Computed values

When Cu<sub>5</sub>Si in P-62m is calculated with PET-OMat-S (machine-learned potential), the C<sub>44</sub> is 47.62 GPa, the polycrystalline Poisson's ratio ν (Hill average) is 0.351, the polycrystalline longitudinal elastic wave velocity v<sub>l</sub> is 5.014 km s⁻¹, the polycrystalline transverse sound velocity is 2.401 km s⁻¹ and the Debye temperature derived from elastic moduli is 352.6 K.

When Cr<sub>5</sub>Al<sub>4</sub>Si in P4/mmm is calculated with SevenNet-0 (machine-learned potential), the C<sub>44</sub> is 76.76 GPa, the polycrystalline Poisson's ratio ν (Hill average) is 0.341, the polycrystalline longitudinal elastic wave velocity v<sub>l</sub> is 7.361 km s⁻¹, the polycrystalline transverse sound velocity is 3.620 km s⁻¹ and the Debye temperature derived from elastic moduli is 516.2 K.

We ran PET-OMAD-S (machine-learned potential) on Sc<sub>2</sub>O<sub>3</sub> in R-3 and found that its C<sub>44</sub> is 62.32 GPa, its polycrystalline Poisson's ratio ν (Hill average) is 0.272, its polycrystalline longitudinal elastic wave velocity v<sub>l</sub> is 8.089 km s⁻¹, its polycrystalline transverse sound velocity is 4.525 km s⁻¹ and its Debye temperature derived from elastic moduli is 652.0 K. As measured, Sc2O3 (Ia-3) has a Poisson's ratio of 0.288 (polycrystal, 99.8% dense, ultrasonic pulse-echo), a longitudinal speed of sound of 8.8 km/s (at room temperature, by ultrasonic pulse-echo, on a polycrystal) and a transverse speed of sound of 4.801 km/s (polycrystal, 99.8% dense, ultrasonic pulse-echo).

When Au3Hg2In3Te8 in P-4 is calculated with PBEsol, the C<sub>44</sub> is 21.35 GPa, the polycrystalline Poisson's ratio ν (Hill average) is 0.358, the polycrystalline longitudinal elastic wave velocity v<sub>l</sub> is 3.033 km s⁻¹, the polycrystalline transverse sound velocity is 1.425 km s⁻¹ and the Debye temperature derived from elastic moduli is 148.7 K.